formula & symmetry & case & theory & volume per atom [Å^3/atom] & observed \\
\hline
Ni$_2$Ge & No. 194 & +1% biaxial strain in the (11-20) plane & HISS & 11.3 & - \\
KNaNb$_2$O$_6$ & No. 6 & -2.25% biaxial strain in the (001) plane & SevenNet-0 (machine-learned potential) & 13.3 & - \\
Ga$_5$N$_2$As$_3$ & No. 160 & at 12 GPa & HSE06 & 16.2 & - \\
ScBiO$_3$ & No. 148 & - & r2SCAN & 13.8 & ScBiO3 (C2): volume 13.73 Å³/atom (diffraction) \\
Ag6TaNbS8 & P-4m2 & - & BLYP & 31.9 & - \\
CaZnRuSi$_2$ & No. 119 & - & MACE-MPA-0 (machine-learned potential) & 17.0 & - \\
AlZr$_4$InC$_2$ & No. 187 & - & OFR2 & 17.6 & - \\
Nb3MoRu2 & Cmmm & +0.75% biaxial strain in the (001) plane & r2SCAN & 16.2 & - \\
SrGeAs$_2$O$_8$ & No. 12 & - & PBEsol & 13.1 & - \\
Pt$_3$ZnGa$_2$ & No. 123 & - & r2SCAN & 14.6 & - \\
Cu$_3$BiS$_2$Te$_2$ & No. 35 & - & PET-OMat-S (machine-learned potential) & 23.8 & - \\
PtZn2Ga & P63/mmc & - & r2SCAN+SOC & 15.6 & - \\
Cs$_2$SrCaI$_2$Br$_4$ & No. 139 & - & vdW-DF-cx & 40.8 & - \\
Bi$_{12}$SnO$_{20}$ & No. 197 & -2.4% uniaxial strain along [111] & MACE-MPA-0 (machine-learned potential) & 16.9 & - \\
Ca$_2$NH & No. 164 & - & LAK & 16.6 & Ca2NH (Fd-3m): volume 16.28 Å³/atom (293 K, diffraction) \\
Ag$_2$ZnCl$_4$ & No. 82 & - & PBEsol & 24.9 & - \\
Li$_2$GeS$_3$ & No. 9 & - & HSE06 & 20.3 & - \\
Rb$_2$PbI$_4$ & No. 12 & - & PBEsol & 43.8 & - \\
Al$_2$Te$_3$ & No. 9 & at 2 GPa & PET-OMat-S (machine-learned potential) & 30.8 & - \\
Mg$_2$LaZn$_2$ & No. 139 & - & r2SCAN & 23.0 & - \\
SiC & No. 136 & -3% uniaxial strain along [100] & GFN1-xTB (tight binding) & 11.7 & unstrained SiC (R3m): volume 10.35 Å³/atom (diffraction) \\
LiSrN & No. 131 & - & PBEsol & 17.7 & - \\
ScHfB$_4$ & No. 71 & - & PBEsol & 9.8 & - \\
SrCu2S2 & P-3m1 & - & r2SCAN & 18.5 & - \\
Y$_2$SbTe & No. 123 & - & TM & 28.7 & - \\
LaRhH$_6$ & No. 166 & - & LDA & 8.6 & - \\
CdHgZn$_2$S$_4$ & No. 8 & at 6 GPa & PBEsol & 20.4 & - \\
double perovskite LiLa$_2$NbO$_6$ & - & - & BEEF-vdW & 13.2 & - \\
NiAgSn & No. 139 & - & MACE-MPA-0 (machine-learned potential) & 17.9 & - \\
La$_2$Zn$_2$AsSbO$_2$ & No. 99 & +0.8% biaxial strain in the (001) plane & GAM & 21.7 & - \\
CdI2-type SiS$_2$ & No. 164 & +1% uniaxial strain along [11-20] & rVV10 & 18.8 & unstrained SiS2 (I-42d): volume 21.34 Å³/atom (diffraction) \\
In3Al2As3Sb2 & R3m & +3% biaxial strain in the (10-10) plane & PBEsol & 29.6 & - \\